{"formula": "sodium gallate (NaGaO2)", "sg": "R-3m", "case": "+3% equibiaxial strain in (0001)", "xc": "PET-OMat-S (machine-learned potential)", "mean atomic volume [Å^3/atom]": 11.2, "observed": "unstrained NaGaO2 (Pna21): volume 13.12 Å³/atom (diffraction)"}
{"formula": "LaY3O", "sg": "P4/mmm", "xc": "BEEF-vdW", "polycrystalline transverse sound velocity [km s⁻¹]": 2.370, "Debye temperature from elastic constants [K]": 266.1}